DFT results

Within PBEsol, a two-dimensional (2D) nanosheet of SnLaSbTe$_{4}$ (remark: doubtful) is found to have an ionization potential of 6.02 eV.
VN (P4/nmm) was studied in PBE, where its density equals 6.168 g/cm³, its mean distance to the nearest neighbour equals 2.043 Å, its lattice constant a equals 2.875 Å, its lattice constant c equals 4.232 Å and its shortest distance from V to another atom equals 2.043 Å. In the lab, VN (cubic, Fm-3m) shows a density of 6.11 g/cm³.
K$_{2}$BaSi$_{4}$ (Ima2) was studied in HSE03, where its calculated smallest direct gap equals 1.651 eV.
GaAl$_{2}$P$_{3}$ (P3m1) was studied in r2SCAN, where its calculated band gap equals 1.87 eV.
TiIn$_{3}$O$_{6}$ (R3) was studied in PBEsol, where its formation energy equals -1.96 eV/atom.
Sr$_{2}$SnZrO$_{6}$ (Pmm2) (under 4 GPa pressure) was studied in rigid-ion Morse (force field) (remark: doubtful), where its volume equals 13.6 Å³/atom.
ordered Mg$_{0.25}$Cd$_{0.5}$Zn$_{0.25}$O (R3m) was studied in LDA, where its formation energy equals -1.59 eV/atom.
Within rev-vdW-DF2, CdSnO2 (P4mm) is found to have a calculated smallest direct gap of 1.139 eV.
ordered HfGe$_{0.5}$Si$_{0.5}$O$_{4}$ (I$\bar{4}$) was studied in PBEsol, where its formation energy equals -2.99 eV/atom.
ordered InP$_{0.75}$Sb$_{0.25}$ (Amm2) was studied in LDA, where its formation energy equals -0.15 eV/atom.
A two-dimensional (2D) nanosheet of WSSe (uniaxial Δa/a$_{0}$ = +4% at fixed transverse dimensions, with a the shortest lattice vector) was studied in vdW-DF-C09, where its electron affinity equals 4.03 eV.
Cd$_{3}$S$_{2}$Te (P3m1) was studied in PET-OMAD-S (machine-learned potential) (remark: without LO-TO splitting), where its highest zone-center phonon equals 290 cm-1.
Within PBEsol, a sheet of BiSbSe3 (+1% uniaxial strain along a shortest lattice vector) is found to have an ionization potential of 5.63 eV.
Within PBE, RbAu$_{3}$Se$_{2}$ (P$\bar{3}$m1) (uniaxial strain ∥ [0001]: +0.75%) is found to have a lattice constant a of 6.270 Å, a lattice constant c of 5.677 Å, a density of 7.168 g/cm³, a mean distance to the nearest neighbour of 2.695 Å, a shortest distance from Se to its first shell of neighbours of 2.475 Å and a longest distance from Se to its first shell of neighbours of 2.475 Å. As measured, unstrained RbAu3Se2 (P-3m1) has a = 6.112 Å (single crystal, single-crystal diffraction).
ordered PbHf$_{0.5}$Zr$_{0.5}$O$_{3}$ (Fm$\bar{3}$m) was studied in PBE (remark: doubtful), where its hole mass (harmonic mean over directions) equals 1.677 m_e.
Within PW91, ZrCrSb2 (P-3m1) (remark: not the ground state) is found to have a formation energy of -0.32 eV/atom.
ordered AlSb$_{0.5}$As$_{0.5}$ (P$\bar{4}$m2) was studied in SevenNet-l3i5 (machine-learned potential), where its volume equals 27.2 Å³/atom.
ordered In$_{0.5}$Ga$_{0.5}$Se$_{0.75}$Te$_{0.25}$ (P3m1) (+1.12% [11$\bar{2}$0]/[1$\bar{1}$00] shear strain) was studied in PBE+D3(BJ), where its energy relative to the unstrained cell equals 0.168 meV/atom and its shear stress equals 0.227 GPa.
ordered Si$_{1.5}$Ge$_{1.5}$P$_{4}$ (Pm) was studied in PBE, where its mean distance from the P site to its 3 nearest neighbours equals 2.315 Å.
Within PBEsol, YScAl$_{2}$O$_{6}$ (P2$_{1}$/c) (under 5 GPa pressure) is found to have a longest distance from O to its first shell of neighbours of 1.865 Å and a change in volume of -3.187 %.
Within PBE, MnCoSe (F$\bar{4}$3m) (in the MnCoTe lattice) is found to have a magnetic moment of 1.32 μB/atom.
delafossite AuAlO$_{2}$ (R$\bar{3}$m) was studied in r2SCAN, where its calculated band gap equals 0.94 eV.
ZrTi$_{5}$ (P$\bar{6}$m2) was studied in PBEsol, where its density of states within about 0.2 eV of the Fermi level equals 1.014 states/eV per atom.
ordered W$_{0.5}$Mo$_{0.5}$S$_{2}$ (P$\bar{6}$m2) (under 6 GPa pressure) was studied in PBEsol0, where its calculated smallest direct gap equals 3.061 eV. Measurements on W0.5Mo0.5S2 (alloy, P63/mmc) at ambient pressure find a smallest direct gap of 1.86 eV (300 K, A exciton transition energy, exciton binding not added).